Computed values

crystal & symmetry & case & experiment & method & result \\
\hline
MgBa$_{2}$As$_{2}$ & No. 72 & - & - & HSE06 & lattice parameter a 7.163 angstrom; b 13.43 angstrom; cell parameter along the c axis 6.640 angstrom; D$_{calc}$ 4.666 g/cm^3; mean nearest-neighbour (NN) spacing 2.948 angstrom \\
AlPd$_{2}$Y & No. 194 & - & a = 4.339, c = 9.105 Å (single crystal, single-crystal X-ray diffraction) & r2SCAN & lattice parameter a 4.348 angstrom; cell parameter along the c axis 9.142 angstrom; D$_{calc}$ 7.293 g/cm^3; mean nearest-neighbour (NN) spacing 2.698 angstrom \\
Mn$_{2}$S$_{3}$ & No. 167 & at 6 GPa & - & PBEsol & lattice parameter a 5.608 angstrom; cell parameter along the c axis 15.09 angstrom; D$_{calc}$ 4.996 g/cm^3; mean nearest-neighbour (NN) spacing 2.226 angstrom; smallest first-neighbour distance of sulfur 2.226 angstrom; d$_{max}$ from S to its first coordination shell 2.273 angstrom \\
GaIn$_{5}$Sb$_{6}$ & No. 156 & - & - & r2SCAN & lattice parameter a 4.575 angstrom; cell parameter along the c axis 22.65 angstrom; D$_{calc}$ 5.557 g/cm^3; mean nearest-neighbour (NN) spacing 2.793 angstrom; smallest first-neighbour distance of gallium 2.682 angstrom; d$_{max}$ from Ga to its first coordination shell 2.760 angstrom \\
Sn2FeTe2F2 & P-4m2 & - & - & PBEsol & lattice parameter a 4.119 angstrom; cell parameter along the c axis 8.809 angstrom; D$_{calc}$ 6.517 g/cm^3; mean nearest-neighbour (NN) spacing 2.508 angstrom \\
Y$_{2}$SbTe & No. 166 & - & - & r2SCAN & lattice parameter a 4.378 angstrom; cell parameter along the c axis 21.50 angstrom; D$_{calc}$ 5.964 g/cm^3; mean nearest-neighbour (NN) spacing 3.073 angstrom \\
C6N4 & P21/c & - & - & r²SCAN+D3(BJ) & lattice parameter a 6.891 angstrom; cell parameter along the c axis 9.401 angstrom; D$_{calc}$ 1.409 g/cm^3; mean nearest-neighbour (NN) spacing 1.196 angstrom; ∠(a, c) of the conventional cell 129.4 °; minimum distance from C to any other atom 1.153 angstrom \\
Ga$_{2}$Mn$_{2}$Si & No. 164 & -2% (0001) biaxial strain & - & PBEsol & lattice parameter a 3.917 angstrom; cell parameter along the c axis 5.017 angstrom; D$_{calc}$ 6.909 g/cm^3; mean nearest-neighbour (NN) spacing 2.390 angstrom; smallest first-neighbour distance of silicon 2.333 angstrom; d$_{max}$ from Si to its first coordination shell 2.333 angstrom \\
Ti$_{4}$N$_{3}$ & No. 139 & at 10 GPa & - & r2SCAN & lattice parameter a 4.164 angstrom; cell parameter along the c axis 8.398 angstrom; D$_{calc}$ 5.326 g/cm^3; mean nearest-neighbour (NN) spacing 2.044 angstrom; smallest first-neighbour distance of nitrogen 1.992 angstrom; d$_{max}$ from N to its first coordination shell 2.100 angstrom \\
wurtzite AlAs & No. 186 & uniaxial [0001] strain of +2% & unstrained AlAs (cubic, F-43m): density = 3.76 g/cm³ (300 K) & PBEsol & lattice parameter a 3.993 angstrom; cell parameter along the c axis 6.720 angstrom; D$_{calc}$ 3.648 g/cm^3; mean nearest-neighbour (NN) spacing 2.462 angstrom; smallest first-neighbour distance of aluminum 2.462 angstrom; d$_{max}$ from Al to its first coordination shell 2.494 angstrom \\
Co$_{4}$VHf$_{3}$ & No. 123 & +1% (001) biaxial strain & - & PBEsol & lattice parameter a 3.100 angstrom; cell parameter along the c axis 11.99 angstrom; D$_{calc}$ 11.84 g/cm^3; mean nearest-neighbour (NN) spacing 2.639 angstrom; smallest first-neighbour distance of vanadium 2.551 angstrom; d$_{max}$ from V to its first coordination shell 2.551 angstrom \\
CH$_{3}$Cl & No. 36 & - & - & HSE06+D3 & lattice parameter a 6.378 angstrom; b 5.076 angstrom; cell parameter along the c axis 7.593 angstrom; D$_{calc}$ 1.364 g/cm^3; mean nearest-neighbour (NN) spacing 1.224 angstrom; smallest first-neighbour distance of carbon 1.086 angstrom \\
Au$_{4}$Ti & No. 87 & +2% (001) biaxial strain & unstrained Au4Ti (tI10, I4/m): a = 6.485, c = 4.002 Å & r2SCAN & lattice parameter a 6.664 angstrom; cell parameter along the c axis 3.846 angstrom; D$_{calc}$ 16.25 g/cm^3; mean nearest-neighbour (NN) spacing 2.798 angstrom; smallest first-neighbour distance of gold 2.791 angstrom; d$_{max}$ from Au to its first coordination shell 3.100 angstrom \\
C$_{2}$H$_{4}$S$_{2}$ & No. 33 & at 4.5 GPa & - & HSE06+D3 & lattice parameter a 11.33 angstrom; b 3.577 angstrom; cell parameter along the c axis 8.553 angstrom; D$_{calc}$ 1.766 g/cm^3; mean nearest-neighbour (NN) spacing 1.272 angstrom; smallest first-neighbour distance of sulfur 1.355 angstrom \\
NiPtCoFe & No. 47 & uniaxial [010] strain of +1% & - & PBEsol & lattice parameter a 3.568 angstrom; b 3.644 angstrom; cell parameter along the c axis 3.673 angstrom; D$_{calc}$ 12.81 g/cm^3; mean nearest-neighbour (NN) spacing 2.550 angstrom; smallest first-neighbour distance of iron 2.550 angstrom \\
LuTaSe4 & P2/c & - & - & HSE06 & lattice parameter a 6.465 angstrom; b 6.940 angstrom; cell parameter along the c axis 6.721 angstrom; D$_{calc}$ 7.604 g/cm^3; mean nearest-neighbour (NN) spacing 2.557 angstrom; ∠(a, c) of the conventional cell 103.3 ° \\
AuCl$_{3}$ & No. 14 & at 2 GPa & AuCl3 (P21/c): a = 6.57, b = 11.04, c = 6.44 Å (X-ray cell quoted from Acta Cryst. 11, on the paper's own axes); AuCl3 (monoclinic, P21/c) at ambient pressure: density = 4.7 g/cm³ (298 K) & r²SCAN+D3(BJ) & lattice parameter a 6.177 angstrom; b 10.66 angstrom; cell parameter along the c axis 6.019 angstrom; D$_{calc}$ 5.408 g/cm^3; mean nearest-neighbour (NN) spacing 2.281 angstrom; smallest first-neighbour distance of chlorine 2.258 angstrom \\
Al$_{4}$Ga$_{3}$InN$_{8}$ & No. 156 & uniaxial [0001] strain of +2.25% & - & HSE06 & lattice parameter a 3.167 angstrom; cell parameter along the c axis 21.19 angstrom; D$_{calc}$ 4.907 g/cm^3; mean nearest-neighbour (NN) spacing 1.928 angstrom; smallest first-neighbour distance of aluminum 1.888 angstrom; d$_{max}$ from Al to its first coordination shell 1.926 angstrom \\
InNbO4 & P2/c & +0.8% uniaxial strain along [100] & InNbO4 (P2/c): a = 4.843, b = 5.771, c = 5.149 Å (powder X-ray diffraction at ambient conditions, on the paper's own axes) & r2SCAN & lattice parameter a 4.901 angstrom; b 5.783 angstrom; cell parameter along the c axis 5.143 angstrom; D$_{calc}$ 6.191 g/cm^3; mean nearest-neighbour (NN) spacing 1.956 angstrom; smallest first-neighbour distance of indium 2.122 angstrom \\
La3LuTe2SeS & Pm & - & - & PBEsol & lattice parameter a 7.359 angstrom; b 4.207 angstrom; cell parameter along the c axis 7.538 angstrom; D$_{calc}$ 7.200 g/cm^3; mean nearest-neighbour (NN) spacing 2.883 angstrom; ∠(a, c) of the conventional cell 108.8 ° \\
InSc$_{2}$YN$_{4}$ & No. 8 & - & - & r2SCAN & lattice parameter a 10.83 angstrom; b 3.297 angstrom; cell parameter along the c axis 5.726 angstrom; D$_{calc}$ 5.764 g/cm^3; mean nearest-neighbour (NN) spacing 2.272 angstrom; ∠(a, c) of the conventional cell 99.71 ° \\
C16H4F6P2Se2 & P-1 & - & - & HSE06+D3 & lattice parameter a 4.000 angstrom; b 6.217 angstrom; cell parameter along the c axis 16.23 angstrom; D$_{calc}$ 2.223 g/cm^3; mean nearest-neighbour (NN) spacing 1.346 angstrom \\
MgCa$_{5}$Se$_{6}$ & No. 189 & - & - & HSE06 & lattice parameter a 8.541 angstrom; cell parameter along the c axis 5.853 angstrom; D$_{calc}$ 3.137 g/cm^3; mean nearest-neighbour (NN) spacing 2.787 angstrom \\
Cu$_{2}$NiCo$_{2}$ & No. 12 & - & - & PBEsol & lattice parameter a 8.246 angstrom; b 2.466 angstrom; cell parameter along the c axis 6.081 angstrom; D$_{calc}$ 9.362 g/cm^3; mean nearest-neighbour (NN) spacing 2.414 angstrom; ∠(a, c) of the conventional cell 119.4 ° \\
AgPdSc$_{2}$ & No. 225 & - & - & r2SCAN & lattice parameter a 6.712 angstrom; D$_{calc}$ 6.682 g/cm^3; mean nearest-neighbour (NN) spacing 2.906 angstrom \\
CuNa$_{2}$F$_{4}$ & No. 14 & +1.2% (010) biaxial strain & CuNa2F4 (P21/c): a = 3.267 Å (single crystal, single-crystal X-ray diffraction, on the paper's own axes) & r2SCAN & lattice parameter a 3.296 angstrom; b 9.077 angstrom; cell parameter along the c axis 5.637 angstrom; D$_{calc}$ 3.656 g/cm^3; mean nearest-neighbour (NN) spacing 2.018 angstrom; smallest first-neighbour distance of fluorine 1.899 angstrom \\
Pd$_{6}$FeMg & No. 123 & +2% (001) biaxial strain & - & PBEsol & lattice parameter a 3.943 angstrom; cell parameter along the c axis 7.491 angstrom; D$_{calc}$ 10.25 g/cm^3; mean nearest-neighbour (NN) spacing 2.697 angstrom; smallest first-neighbour distance of palladium 2.674 angstrom; d$_{max}$ from Pd to its first coordination shell 2.788 angstrom \\
Al$_{5}$Mn$_{3}$ & No. 65 & - & - & PBEsol & lattice parameter a 7.531 angstrom; b 7.574 angstrom; cell parameter along the c axis 3.765 angstrom; D$_{calc}$ 4.636 g/cm^3; mean nearest-neighbour (NN) spacing 2.592 angstrom; smallest first-neighbour distance of manganese 2.546 angstrom \\
Al$_{4}$Ga$_{4}$TeSe$_{7}$ & No. 156 & +0.75% (0001) biaxial strain & - & r²SCAN+D3(BJ) & lattice parameter a 3.817 angstrom; cell parameter along the c axis 32.51 angstrom; D$_{calc}$ 4.321 g/cm^3; mean nearest-neighbour (NN) spacing 2.471 angstrom; smallest first-neighbour distance of gallium 2.420 angstrom; d$_{max}$ from Ga to its first coordination shell 2.594 angstrom \\
Ti$_{3}$Hf$_{3}$Y$_{4}$O$_{18}$ & No. 8 & - & - & r2SCAN & lattice parameter a 16.65 angstrom; b 5.547 angstrom; cell parameter along the c axis 9.618 angstrom; D$_{calc}$ 6.059 g/cm^3; mean nearest-neighbour (NN) spacing 2.003 angstrom; ∠(a, c) of the conventional cell 125.3 ° \\
RbCs$_{2}$AsF$_{6}$ & No. 225 & - & - & HSE06 & lattice parameter a 9.500 angstrom; D$_{calc}$ 4.185 g/cm^3; mean nearest-neighbour (NN) spacing 2.382 angstrom; smallest first-neighbour distance of rubidium 2.696 angstrom; d$_{max}$ from Rb to its first coordination shell 2.696 angstrom \\
Zn$_{3}$MgCdO$_{5}$ & No. 1 & uniaxial [010] strain of -1.2% & - & HSE06 & lattice parameter a 4.711 angstrom; b 5.647 angstrom; cell parameter along the c axis 5.744 angstrom; D$_{calc}$ 5.395 g/cm^3; mean nearest-neighbour (NN) spacing 1.995 angstrom; smallest first-neighbour distance of oxygen 1.960 angstrom \\